tetragonal ScV₄Ru₅ (110) (space group P4/mmm) (8.5 Å thick layer) was studied in PBEsol, where its N(E) within ~0.2 eV of E_F equals 0.891 states/eV per atom. Within rVV10, monoclinic In₂Te₅ (diindium pentatelluride) (space group C2/m) is found to have a volume per atom of 35.6 Å³/atom. Measurements on In2Te5 (C2/c) find a volume of 35.19 Å³/atom (diffraction). hexagonal CsRbLa₂O₄ (space group P6̄m2) was studied in r²SCAN, where its volume per atom equals 20.5 Å³/atom. Within r²SCAN, neutral palladium on the gallium site (Pd_Ga) in tetragonal Pd₆CuGa (space group P4/mmm) (32-atom supercell) is found to have an average displacement of first-nearest-neighbor atoms away from the defect site of 0.030 Å and a largest displacement magnitude among host-lattice atoms of 0.038 Å. An oxygen-for-chlorine substitution (O_Cl) in PbFCl-type calcium hydride chloride (space group P4/nmm) (1/16 substitution) was studied in r2SCAN+D3(BJ)-ATM, where its substitutional energy equals 2.15 eV. A neutral Se-on-S antisite (3-fold site) in Mg3Pb3S4Se2 (space group C2) (36-atom cell, from the pure elements) was studied in PBEsol, where its E_form equals 0.23 eV. Within r2SCAN+D3(BJ)-ATM, an iridium-for-tungsten substitution (Ir_W) in wolframite-type magnesium tungsten oxide (space group P2/c) (1/8 substitution) is found to have a net magnetic moment of the simulation cell (spin only) of 3 μ_B. Within r²SCAN, rhombohedral Rb₂SrSe₂O₈ (space group R3̄m) (remark: doubtful) is found to have a directionally averaged hole effective mass (harmonic mean) of 4.854 mₑ. Within PBEsol, the neutral germanium self-interstitial (Geᵢ) in monoclinic Ge₂Si₉C (space group Cm) (36-site supercell, all Δμ = 0 relative to the elemental phases) is found to have an E_form of 3.20 eV. monoclinic In₂Al₄Te₅Se (space group Cm) was studied in HSE06+D3, where its mean Al–neighbor distance (4 nearest neighbors) equals 2.636 Å. Within optPBE-vdW, a zirconium-for-hafnium substitution (Zr_Hf) (site 2 of 2) in hexagonal BaHf₃N₄ (space group P6₃/mmc) (1/18 substitution) is found to have a N(E) within ~0.4 eV of E_F of 0.267 states/eV per atom. tetragonal Na₂AgCl₃ (100) (space group I4/mmm) (7.8 Å thick layer) was studied in r²SCAN, where its computed lowest direct band-gap energy E_dir equals 2.963 eV. S substituting for Se (next to 1 Mo and 2 Ti) in a sheet of Ti2ZrMoSe8 (1 in 16) was studied in r²SCAN, where its N(E) within ~0.4 eV of E_F equals 0.270 states/eV per atom, its spin polarisation in the vicinity of the Fermi level equals 53.82 %, its net magnetic moment of the simulation cell (spin only) equals 4.235 μ_B and its largest local spin magnetic moment μ_spin equals 1.634 μ_B. Within r²SCAN, a gallium-for-arsenic substitution (Ga_As) in monoclinic Pd₇InSb₂As₂ (space group C2/m) (1/8 substitution) is found to have a unit-cell parameter a of 5.523 Å, a lattice constant b of 5.523 Å, a lattice parameter c of 15.47 Å, an average distance from the impurity site to the 5 nearest atoms of 2.500 Å and a lattice volume change on a per-atom basis of -0.004 %. A lanthanum-for-yttrium substitution (La_Y) in tetragonal Y₂IrPt₃Al₄ (space group P4̄m2) (1/8 substitution) was studied in r2SCAN+D3(BJ), where its substitutional energy equals 0.19 eV. An yttrium-for-lanthanum substitution (Y_La) in monoclinic La₂Ru₂CGe₂ (space group C2/m) (1/8 substitution) was studied in HSEsol, where its N(E) within ~0.4 eV of E_F equals 0.337 states/eV per atom. Se substituting for P (next to 4 In) in In2AlN2P (space group Pm) (1 in 4) was studied in HSE06, where its substitutional energy equals 0.08 eV. Within HSE06, monoclinic Ag₆ZnGa₅ (010) (space group C2/m) (8.7 Å thick layer) is found to have a N(E) within ~0.2 eV of E_F of 0.267 states/eV per atom. A lead-for-zirconium substitution (Pb_Zr) in rhombohedral Al₄Zr₂C₅ (space group R3̄m) (1/6 substitution) was studied in MS-PBEl (remark: doubtful: it includes the strain energy of another functional's geometry), where its substitutional energy equals 7.13 eV. Within r2SCAN+rVV10+SOC, the (100) surface of TaNbIn (space group I4mm) (3.5 Å film) (remark: doubtful: it includes the strain energy of another functional's geometry) is found to have a surface energy γ of 2.40 J/m2. Within MACE-MPA-0 (machine-learned potential), orthorhombic ScHfZr₅Ti (space group Amm2) is found to have a transverse acoustic velocity v_T in polycrystalline form of 2.454 km/s and an elastic-constant Debye temperature T_D of 290.0 K. Sc4CSeS2 (space group I4/mmm) was studied in PBEsol, where its formation energy per atom equals -1.58 eV atom⁻¹. Within HSE06, orthorhombic CdZnTe₂ (110) (space group Pmc2₁) (7.7 Å thick layer) is found to have a computed lowest direct band-gap energy E_dir of 2.366 eV. Within r²SCAN, an iron-for-nickel substitution (Fe_Ni) in trigonal CoNi₂Ga₆ (space group P3̄m1) (1/8 substitution) is found to have a substitutional energy of 1.19 eV. Within r²SCAN, triclinic Sr₃CuSn₃ (space group P1̄) is found to have a unit-cell parameter a of 4.866 Å, a lattice constant b of 6.363 Å and a lattice parameter c of 15.08 Å. Within LDA, Bi substituting for Se in Ag3NO3Se (space group R3c) (1 in 4) is found to have a computed maximum gap around the Fermi energy of 0.312 eV and a computed electronic gap between occupied and empty levels of 0.000 eV. Within MS0, orthorhombic CdHg₄SSe₄ (space group Imm2) (remark: doubtful: it includes the strain energy of another functional's geometry) is found to have a formation energy per atom of -0.28 eV atom⁻¹. orthorhombic LaPt₂Au₂ (space group Immm) was studied in r²SCAN, where its volume per atom equals 20.5 Å³/atom. orthorhombic Zn₈S₃O₂SeTe₂ (space group Pmm2) was studied in LDA, where its computed bandgap energy equals 0.00 eV. Within HSE06, the (100) surface of LaPdCuSn2 (space group P4/nmm) (6.7 Å film) is found to have a work function φ of 3.97 eV. A neutral Ge-on-As antisite in BeGePAs (space group Cc) (40-atom cell) was studied in HSE06, where its computed maximum gap around the Fermi energy equals 1.006 eV and its computed electronic gap between occupied and empty levels equals 0.000 eV. monoclinic HfTeSCl₂ (space group Cm) was studied in MACE-MPA-0 (machine-learned potential) (remark: doubtful: it includes the strain energy of another functional's geometry), where its formation energy per atom equals -1.27 eV atom⁻¹.